compound	space group	system	theory	result	expt.
(NO2)AsF6 (nitryl hexafluoroarsenate)	C2/m	point defect C_N	r2SCAN+rVV10, against HSE06's band edges	ionization energy of the deepest defect level, measured from the nearer band edge 2.85 eV; EA − EV 2.85 eV; defect capture barrier Eb (classical) 0.67 eV; acceptor-related photoluminescence band maximum ħω_max 1.84 eV	-
CdGaSbTe	R3m	-	G0W0@r2SCAN (with r2SCAN's spin-orbit coupling added)	calculated lowest direct energy gap at the G0W0 level including spin–orbit interaction 0.49 eV; calculated difference between the direct and fundamental band gaps (G0W0+SOC) 0.00 eV	-
Ca3V2O8 (tricalcium divanadate)	C2/m	-	r²SCAN	enthalpy of formation -3.08 eV atom⁻¹	Ca3V2O8 (R3c): formation enthalpy -3780 kJ/mol, or -3.01 eV/atom (298 K, thermochemical tables)
CaRhBi	Pnma	-	r²SCAN	cell volume per atom 23.1 Å3/atom	-